DFT results

Calculations on ZrAl₂ZnN₄ (Pm) (under 6 GPa) with MACE-MPA-0 (machine-learned potential) yield a mean atomic volume of 12 Å³ per atom.
Calculations on PbBa₃F₈ (Pm-3m) with PBEsol+D3 yield a mean atomic volume of 18 Å³ per atom.
With vdW-DF-C09, we obtain for FeLiN (P6₃mc) (uniaxially strained by +1.5% along [0001]) a mean atomic volume of 11 Å³ per atom.
With r2SCAN+SOC, we obtain for half-Heusler RuVSb a mean atomic volume of 18 Å³ per atom.
With PW91, we obtain for AuSbS₂ (P3m1) (under 1 GPa) a mean atomic volume of 26 Å³ per atom.
Calculations on rock-salt SnSe (Fm-3m) with DFT-LDA yield a mean atomic volume of 26 Å³ per atom. Experimentally, it has a volume of 27.27 Å³/atom (diffraction).
With rigid-ion Morse (force field), we obtain for MgO (Fm-3m) (+1.5% biaxial strain in the (111) plane) a mean atomic volume of 10 Å³ per atom. As measured, unstrained MgO (Fm-3m) has a volume of 9.35 Å³/atom (300 K, diffraction).
Calculations on NaCl-type rubidium iodide with r2SCAN meta-GGA yield a mean atomic volume of 51 Å³ per atom. As measured, RbI (Fm-3m) has a volume of 49.47 Å³/atom (diffraction).
Calculations on Ta (elemental tantalum) (Im-3m) (under 12 GPa) with SevenNet-0 (machine-learned potential) yield a mean atomic volume of 17 Å³ per atom. In experiments on Ta (Im-3m) at ambient pressure, the volume is 18.06 Å³/atom (diffraction).
With DFT (PBEsol), we obtain for Al₃InCu₂ (Fmm2) a mean atomic volume of 16 Å³ per atom.
Calculations on Pb₃CuZr₅ (P6₃/mcm) (under 0.5 GPa) with MACE-MPA-0 (machine-learned potential) yield a mean atomic volume of 22 Å³ per atom.
Calculations on LaScO₃ (lanthanum scandium oxide) (P3m1) with MACE-MPA-0 (machine-learned potential) yield a mean atomic volume of 14 Å³ per atom. In experiments on LaScO3 (Pnma), the volume is 13.31 Å³/atom (diffraction).